Simulation summary

formula  symmetry  case  theory  V/N [Å³ per atom]  experiment
Tl2TeCl6  Fm-3m  -0.75% biaxial strain in the (001) plane  SevenNet-0 (machine-learned potential)  31  unstrained Tl2TeCl6 (Fm-3m): volume = 28.68 Å³/atom (diffraction)
B₂Nb₂Ta  #127  -  DFT-r2SCAN  13  -
NiCo3Si8  Cmmm  +0.8% biaxial strain in the (010) plane  DFT-PBE  13  -
Ge₂MgY₂  #127  -  DFT-PBEsol  22  -
CFe₂Ti  #225  -  MACE-MPA-0 (machine-learned potential)  9  -
RhCo4Ni  P3m1  +1.5% uniaxial strain along [1-100]  PET-OMat-S (machine-learned potential)  12  -
LaO₃Sc  #156  -  SevenNet-0 (machine-learned potential)  14  LaO3Sc (Pnma): volume = 13.31 Å³/atom (diffraction)
CoCuHg₄  #180  -  DFT-PBE  20  -
Ge₃W₅  #193  (101̄0) in-plane biaxial strain of -1%  SevenNet-0 (machine-learned potential)  16  -
N₂SiZn  #160  -  MACE-MPA-0+D3(BJ) (machine-learned potential)  11  -
ScGaN2  P4/mmm  -0.8% uniaxial strain along [100]  PET-OMAD-S (machine-learned potential)  10  -
ordered Zr₀.₅Hf₀.₅Si  #47  -  DFT-PBEsol  17  -
HgN₂Sn  #160  -  revPBE  18  -
CHf₆N₅  #164  uniaxial [11̄00] strain of -0.5%  DFT-PBEsol  11  -
face-centered cubic Ag  -  -  DFT-PBE  18  volume = 17.06 Å³/atom (diffraction)
ordered Sc₀.₅In₀.₅N  #123  uniaxial [110] strain of +2.4%  DFT-PBEsol  12  -